LiYPo2 (R-3m) | DFT-PBEsol | formation energy -1.0 eV/atom
LiInPb2O6 (R3), neutral In-on-Pb antisite (site 2 of 2), 30-atom cell | AM05 | total spin magnetic moment of the cell 0.999 μB | maximum local spin moment 0.115 μB
Ti3Ni2Au3 intermetallic (P-62m, hexagonal), Pt at the Au position, 1 of 9 replaced | hybrid DFT (HSE06) | average DOS within approximately ±0.4 eV of the Fermi level 0.483 states/eV per atom
Sr2Ag2Ge (C2/c), (010) surface, 8.9 Å film | SOGGA | electron work function 2.8 eV
SrPdZnSn2 intermetallic (P4/nmm, tetragonal), (100) surface, d_slab = 9.1 Å | OFR2 | electron work function 3.9 eV
RuPt4Pd (P4/mmm) | DFT (r2SCAN) | average DOS within approximately ±0.2 eV of the Fermi level 1.326 states/eV per atom
nickel molybdenum oxide Ni2Mo3O8 (P6_3mc, hexagonal), Ga at the Ni position (4-fold site), 1 of 4 replaced | hybrid DFT (HSE06) | calculated largest spacing between adjacent energy levels near the Fermi level 1.776 eV | calculated ε(lowest unoccupied) − ε(highest occupied) 0.543 eV | maximum local spin moment 1.759 μB [measured: undoped Ni2Mo3O8 (polar hexagonal A2Mo3O8 (kamiokite type), P63mc): band gap 1.7 eV (single crystal, optical transmittance)]
CdPb3SeTe3 (Pmmm, orthorhombic), neutral Pb antisite on the Te site (site 1 of 2), supercell of 32 atoms | B1WC | maximum local spin moment 0.313 μB
ScV2Ga4 (I4/mmm), (101) surface, 12.0 Å film | r2SCAN+D3(BJ)-ATM (remark: doubtful: it includes the strain energy of another functional's geometry) | γ_surf 1.9 J m-2
OsRuRh8 intermetallic (P2/m, monoclinic) | DFT-PBEsol | formation energy 0.0 eV/atom
GaAl5As4Sb2 (P2), Be substituting for Al (site 1 of 3), 1 in 10 | DFT (r2SCAN) | unit cell dimension a 5.769 angstrom | unit cell dimension b 5.833 angstrom | length of lattice vector c 9.135 angstrom | ⟨d⟩ from the doped site to its 4 NNs 2.359 angstrom | change in average atomic volume -2.175 %
Cs2SiH2F4 (C2/m), (010) surface, 5.9 Å film | optB88-vdW | γ_surf 0.5 J m-2
Ge3N4 (I4_1/amd, tetragonal), Zn at the Ge position (4-fold site), 1 of 12 replaced | DFT-PBEsol (remark: doubtful) | total spin magnetic moment of the cell 0.484 μB | maximum local spin moment 0.051 μB
LaCr4Al8 intermetallic (C2/m, monoclinic), Pb at the Al position (14-fold site), 1 of 16 replaced | DFT (LDA) | average DOS within approximately ±0.4 eV of the Fermi level 0.825 states/eV per atom | spin polarization ratio near the Fermi energy -3.03 % | total spin magnetic moment of the cell 3.3 μB | maximum local spin moment 0.608 μB
Cd2SrBaCs4As4 (I-42m, tetragonal) | hybrid DFT (HSE06) | average volume per atom 37 Å³/atom
manganese ruthenium cobalt silicide MnRuCoSi (F-43m, cubic), (110) surface, d_slab = 8.1 Å | DFT (r2SCAN) (remark: doubtful: it includes the strain energy of another functional's geometry) | γ_surf 2.3 J m-2
Au3Cu intermetallic (R-3m, rhombohedral), (11-20) surface, d_slab = 7.1 Å | DFT (r2SCAN) | calculated electronic band gap 0.0 eV [measured: bulk Au3Cu (ordered L1_2, Pm-3m): band gap 0 eV (metallic, no gap)]
titanium telluride Ti3Te (Pm-3m, cubic), (111) surface, d_slab = 14.1 Å | DFT-PBEsol | γ_surf 1.4 J m-2
B2 AlPd, Bi at the Pd position, 1 of 16 replaced | DFT-PBEsol (remark: doubtful) | ΔE_sub 4.1 eV
CdZnTe2 (C2), In substituting for Cd (site 2 of 3), 1 in 9 | DFT-PBEsol (remark: doubtful) | ΔE_sub 1.0 eV
quaternary Heusler SnCoRhMn(110) surface, d_slab = 4.3 Å | hybrid DFT (HSE06) (remark: doubtful) | electron work function 4.4 eV
La2SbTe3 (P4/nmm), P substituting for Te (site 1 of 3), 16.7% P | DFT (r2SCAN) | average DOS within approximately ±0.4 eV of the Fermi level 0.205 states/eV per atom
Nb2Al3 intermetallic (Fdd2, orthorhombic), Zn at the Al position (10-fold site), 1 of 18 replaced | MACE-MPA-0 (machine-learned potential) | ΔE_sub 0.4 eV
titanium hafnium niobium carbide TiHf4NbC6 (P3m1, trigonal), N at the C position (site 1 of 6), 1 of 24 replaced | r2SCAN+SOC | average DOS within approximately ±0.4 eV of the Fermi level 0.181 states/eV per atom